With DFT (PBEsol), we obtain for a N atom occupying an O lattice site (site 2 of 2) in GaAlO3 (space group No. 146) (1 of 24 replaced) a net spin moment of the cell of 0.999 μB and a largest spin moment on one atom of 0.496 μB.
With MACE-MPA-0+D3(BJ) (machine-learned potential), we obtain for ZrGeSi4N8 (space group Pm) a highest zone-centre vibration of the computed cell of 945.6 cm⁻¹.
With DFT (PBE), we obtain for Si3GeSn2 (space group No. 156) a lattice constant a of 4.175 Å and a lattice constant c of 10.29 Å.
With DFT (r2SCAN), we obtain for Al3In3WO12 (space group No. 146) a hole mass (harmonic mean over directions) of 6.022 m_e.
With DFT-LDA, we obtain for the (010) facet of MgAl4 (space group No. 2) (14.1-Å-thick slab) (remark: doubtful) a density of states within about 0.2 eV of the Fermi level of 0.365 states/eV per atom.
Measurements on Cu2TlTe2 (I4/mmm) find a formation enthalpy of -94.31 kJ/mol, or -0.1955 eV/atom (298 K, EMF of concentration cells). Calculations on Cu2TlTe2 (space group No. 139) with DFT-LDA (remark: doubtful: it includes the strain energy of another functional's geometry) yield an energy of formation of -0.10 eV/atom.
With DFT (PBE), we obtain for a Zn atom occupying an In lattice site (next to 1 As and 3 P) in In2PAs (space group No. 160) (1 of 14 replaced) a lattice constant a of 4.257 Å, a lattice constant c of 20.98 Å, a mean distance from the doped site to its 4 nearest neighbours of 2.459 Å and a change in volume per atom of -2.388 %.
Calculations on the (11-20) surface of SrSnSe2 (space group R-3m) (8.8 Å film) with LAK yield an ionization energy of 4.19 eV.